Simulation summary

FeHg2Al3Ga3 (P-62m, No. 189) by MACE-MPA-0 (machine-learned potential) -> average volume per atom 17.4 A^3/atom
Cu5Au5Sn2 (P2), at 10 GPa by r2SCAN -> average volume per atom 14.9 A^3/atom
TaMnPd2 (I4/mmm, No. 139) by PBEsol (remark: not the ground state) -> average volume per atom 14.5 A^3/atom
MnIrO4 (P2/m, No. 10), +1% equibiaxial strain in (100) by r2SCAN+rVV10 (remark: doubtful) -> average volume per atom 11.2 A^3/atom
Ba2ZnS3 (Pnma, No. 62), +0.8% equibiaxial strain in (001) by PET-OMat-S+D3(BJ) (machine-learned potential) -> average volume per atom 26.7 A^3/atom [observed: unstrained Ba2ZnS3 (Pnma): volume 26.74 Å³/atom (diffraction)]
vanadium pentasulfide (Pmmn, No. 59) by HSE06+D3(BJ) -> average volume per atom 23.4 A^3/atom
Sn3SeTe2 (I4/mmm, No. 139), under an applied pressure of 3 GPa by PBEsol -> average volume per atom 28.0 A^3/atom
AgCdGaTe2Se (Cc), -3% biaxial strain in the (100) plane by HSE06 -> average volume per atom 29.2 A^3/atom